{"compound": "Cu2InAlTe4", "space_group": "I-4", "system": "(102) surface", "method": "r²SCAN", "surface energy [J/m²]": 0.41}
{"compound": "Cr₃FeMn₂O₈", "space_group": "No. 166", "method": "r2SCAN+U", "energy of formation [eV per atom]": -2.21}
{"compound": "BiSbS₃", "space_group": "No. 62", "system": "(101) surface", "method": "r2SCAN+rVV10", "surface energy [J/m²]": 0.33}
{"compound": "CeB₄", "space_group": "No. 127", "observed": "volume = 10.62 Å³/atom (diffraction)", "method": "r²SCAN", "volume [Å³ per atom]": 10.5}